First-principles data

gallium niobium fluoride (GaNbF₈) [Cmmm, #65]
functional: HSE06+D3
remark: doubtful: two programs disagree under rev-vdW-DF2
cell volume per atom: 13.0 Å^3/atom

tungsten selenide (W₃Se₄) [P6₃/m, #176]
functional: PBEsol
cell volume per atom: 19.7 Å^3/atom

chromium hafnium carbide (Cr₂Hf₂C₃) [R3m, #160], +2% biaxial strain in the (10-10) plane
functional: PBEsol
cell volume per atom: 11.5 Å^3/atom

Hf2N2Se [P63/mmc], -0.8% biaxial strain in the (0001) plane
functional: MS0
cell volume per atom: 14.6 Å^3/atom

Cu3Mg [Pm-3m]
functional: r2SCAN
cell volume per atom: 12.9 Å^3/atom

Y4Al5Zn [Amm2]
functional: MACE-MPA-0 (machine-learned potential)
cell volume per atom: 22.0 Å^3/atom

Ag₃AsK₃Sb [R3m, #160], at 1.5 GPa
functional: HSE06
cell volume per atom: 28.6 Å^3/atom

wurtz-kesterite Li₂S₄SnZn
functional: MACE-MPA-0 (machine-learned potential)
cell volume per atom: 22.0 Å^3/atom

Co-Ag-Cu compound Co₉AgCu₂ [P1̄, #2], -1% biaxial strain in the (001) plane
functional: PBEsol
cell volume per atom: 11.0 Å^3/atom

NiAgPd2In2 [P3m1], +2% biaxial strain in the (11-20) plane
functional: PET-MAD-S 1.6 (machine-learned potential)
cell volume per atom: 16.6 Å^3/atom

Al₅As₃NP [Imm2, #44]
functional: r2SCAN
cell volume per atom: 19.2 Å^3/atom

Al₂BIn₂P₅ [Cm, #8], +2.4% biaxial strain in the (010) plane
functional: PET-MAD-S 1.6 (machine-learned potential)
cell volume per atom: 21.0 Å^3/atom

Ge₄HfNb₄Ti₂Zr [Amm2, #38], at 16 GPa
functional: PBEsol
cell volume per atom: 15.9 Å^3/atom

Mn-Fe-Co compound Mn₂FeCo [Amm2, #38], -1% biaxial strain in the (001) plane
functional: PET-MAD-S 1.6 (machine-learned potential)
cell volume per atom: 10.1 Å^3/atom

C2H9N4O4As [Cc], at 0.5 GPa
functional: rVV10
cell volume per atom: 9.0 Å^3/atom

rubidium molybdenum tungsten chloride (Rb₂MoWCl₁₂) [R3̄m, #166], +3% biaxial strain in the (0001) plane
functional: r2SCAN
cell volume per atom: 29.6 Å^3/atom

SbGaS2Se [Cm]
functional: PET-OMat-S (machine-learned potential)
cell volume per atom: 30.2 Å^3/atom

C₄HN₅ [P2₁/c, #14], +0.5% uniaxial strain along [100]
functional: rVV10
cell volume per atom: 12.3 Å^3/atom
observed: unstrained C4HN5 (P21/c): volume 12.52 Å³/atom (110 K, diffraction)

In2CO [R-3m], +0.8% biaxial strain in the (0001) plane
functional: r2SCAN
cell volume per atom: 15.0 Å^3/atom

Ag-Zn compound Ag₉Zn [Pmmm, #47]
functional: r2SCAN+SOC
cell volume per atom: 16.9 Å^3/atom

silver lithium titanium sulfide (Ag₂Li₂TiS₄) [Aem2, #39]
functional: PBEsol
cell volume per atom: 20.5 Å^3/atom

Ta-Pd-Ni compound TaPd₆Ni₂ [C2/m, #12]
functional: PBEsol
cell volume per atom: 13.9 Å^3/atom

La-Lu-Ag compound La₂LuAg [I4/mmm, #139]
functional: PBEsol
cell volume per atom: 28.0 Å^3/atom

tungsten vanadium oxide (WVO₄) [I4₁md, #109]
functional: PBEsol
cell volume per atom: 10.3 Å^3/atom

C₆F₄I₂ [P2₁/c, #14], +1% biaxial strain in the (001) plane
functional: r2SCAN+D3(BJ)
cell volume per atom: 17.7 Å^3/atom
observed: unstrained C6F4I2 (P21/c): volume 17.39 Å³/atom (180 K, diffraction)

C40 titanium disilicide [P6₂22, #180], +0.5% uniaxial strain along [1-100]
functional: HSEsol
cell volume per atom: 13.7 Å^3/atom
observed: unstrained TiSi2 (Fddd): volume 14.14 Å³/atom (diffraction)

hexagonal GaMn₃
functional: PBEsol
cell volume per atom: 11.3 Å^3/atom

Ca4GeTe2S3 [C2], -0.8% uniaxial strain along [100]
functional: HSE06
cell volume per atom: 26.6 Å^3/atom

Ti-Mn-Fe compound Ti₄Mn₃Fe [P4/mmm, #123]
functional: PBEsol
cell volume per atom: 12.6 Å^3/atom

cubic cesium lead bromide [Pm3̄m, #221], -1.5% uniaxial strain along [001]
functional: PBEsol
cell volume per atom: 39.9 Å^3/atom
observed: unstrained CsPbBr3 (Pm-3m): volume 40.45 Å³/atom (diffraction)

calcium tin telluride (Ca₄SnTe₅) [I4/mmm, #139], at 6 GPa
functional: PET-MAD-S 1.6 (machine-learned potential)
cell volume per atom: 28.9 Å^3/atom

Pt-Ni-Al compound Pt₂Ni₃Al₅ [P2/m, #10], +1.2% uniaxial strain along [001]
functional: PBEsol
cell volume per atom: 12.8 Å^3/atom